Computed values

formula  symmetry  case  functional  remark  result  measured
LiBaBi  P-6m2  -  MACE-MPA-0 (machine-learned potential)  without LO-TO splitting  maximum zone-center phonon frequency (no LO-TO splitting) 288 1/cm  -
SrLaNiO₄  Cmcm  -  PW91  -  E_form -2.51 eV per atom  -
Cd5Se2Te3  C2/m  -  PBE  -  E_form -0.34 eV per atom  -
In₃PAs₂  I-4m2  -  LAK  -  E_form -0.46 eV per atom  -
Pd2Au3Ag  C2/m  +1% biaxial strain in the (001) plane  r2SCAN  doubtful: two programs disagree under PBEsol  energy relative to the unstrained structure 2.037 meV/atom  -
cinnabar-type CdTe  -  (0001) biaxial strain, ε = +0.75%  PBE  -  volume 32.2 Å³ per atom  unstrained CdTe (F-43m): volume 34.01 Å³/atom (diffraction)
TaNb₂N₃  P2₁/m  -2% uniaxial strain parallel to [001]  PBEsol  -  average DOS within approximately ±0.4 eV of the Fermi level 0.409 states/eV per atom; energy relative to the unstrained structure 3.644 meV/atom; uniaxial stress (tension positive) -5.716 GPa  -
ordered Zr₀.₂₅Ti₀.₇₅O₂  Cmmm  -  PBE  -  calculated min. direct gap 2.063 eV  -
wurtzite HgS  -  -3.6% uniaxial strain parallel to [11-20]  Stillinger-Weber (force field)  -  energy relative to the unstrained structure 7.111 meV/atom; uniaxial stress (tension positive) -2.486 GPa  -
AuTlSe₂  I-4m2  -  optB88-vdW  -  volume 26.8 Å³ per atom  -
BaCl₂  P-62m  -1% uniaxial strain parallel to [11-20]  LAK  -  mh* (harmonic average over directions) 1.201 m_e  -
Sn4S5Se3  Cm  Cm order with 46% unlike pairs  PBE+D3(BJ)  -  volume 23.6 Å³ per atom  -
tetragonal SiS2  I-42d  +1.5% biaxial strain in the (001) plane, other dimensions held  GW (G0W0 from PBE)  -  calculated energy gap 4.26 eV  -
ordered SrZr₀.₅Hf₀.₅O₃  I4/m  -  MACE-MPA-0+D3(BJ) (machine-learned potential)  -  volume 13.9 Å³ per atom  -
WO2F  P4/mmm  -  LDA  -  volume 14.1 Å³ per atom  -
β-quartz GeO₂  -  -  PBE+D3(BJ)  -  E_form -1.49 eV per atom  GeO2 (phase not stated): formation enthalpy -538 kJ/mol, or -1.86 eV/atom (298 K)
ordered Zr₀.₅Ti₀.₅CoSb  P-4m2  -  HSE03  -  calculated energy gap 1.29 eV  -
Zr2TiSiO8  I-4  -  MACE-MPA-0+D3(BJ) (machine-learned potential)  -  E_form -3.34 eV per atom  -
Al₃P₂As  Imm2  -  PET-OMat-S (machine-learned potential)  -  E_form -0.58 eV per atom  -
CdIn₂GeO₄  P-3m1  -  PBE+D3(BJ)  -  density ρ 6.463 g/cm^3; mean nearest-neighbour distance 2.059 Å; length of lattice vector a 3.113 Å; cell parameter along the c axis 14.65 Å; ⟨dNN⟩ (Ge site, 6-fold coordination) 2.020 Å  -
ordered Ga₀.₂₅Al₀.₇₅As  Cm  -  r2SCAN  -  shortest As nearest-neighbour distance 2.452 Å; maximum distance from As to its first-shell neighbors 2.467 Å  -
Sr₂SnS₄  Ama2  -  PBE  -  E_form -1.41 eV per atom  -
Nb₂P₅  Pnma  (001) biaxial strain, ε = -0.5%  PBE  -  maximum distance from Nb to its first-shell neighbors 2.991 Å; out-of-plane strain normal to (001) 0.248 %  -
Fe₄PtNi₃  Cmmm  -  PBEsol  -  net magnetic moment μ 1.62 μB per atom  -